GGA-PBEsol gives beta-trigermanium tetranitride (P63/m, no. 176) a volume of 12.4 Å³/atom.
LDA predicts that NbTaNaKO6 (Pmmm, no. 47) has a volume of 12.2 Å³/atom.
GFN1-xTB (tight binding) predicts that SnSi5Ge5C (Cm, no. 8) has a volume of 21.4 Å³/atom.
PET-MAD-S 1.6+D3(BJ) (machine-learned potential) gives Sb2BiBrI2 (P21, no. 4) (remark: doubtful: it relaxed to a cell whose proportions differ from the given one's by over 8%) a volume of 35.0 Å³/atom.
PET-MAD-S 1.6 (machine-learned potential) gives ZrTi4N5 (I4/mmm) a volume of 10.2 Å³/atom.
r²SCAN predicts that W3V2TiN6 (Imm2, no. 44) has a volume of 9.6 Å³/atom.
LDA predicts that Si2Se3S (P1, no. 1) has a volume of 25.6 Å³/atom.
GGA-PBE predicts that cubic SrTiO3 (Pm-3m) has a volume of 12.2 Å³/atom. Measurements on it find a volume of 11.91 Å³/atom (diffraction).
MACE-MPA-0 (machine-learned potential) gives PbSbAsO6 (P312) a volume of 14.3 Å³/atom.
PET-MAD-S 1.6 (machine-learned potential) predicts that GeSi3 (Imm2, no. 44) has a volume of 20.8 Å³/atom.
GGA-PBEsol predicts that Ti2N2S (Cmc21, no. 36) has a volume of 17.7 Å³/atom.
PET-OMat-S (machine-learned potential) gives BaPd2PSb (P4mm) (remark: doubtful: it relaxed to a cell whose proportions differ from the given one's by over 8%) a volume of 23.9 Å³/atom.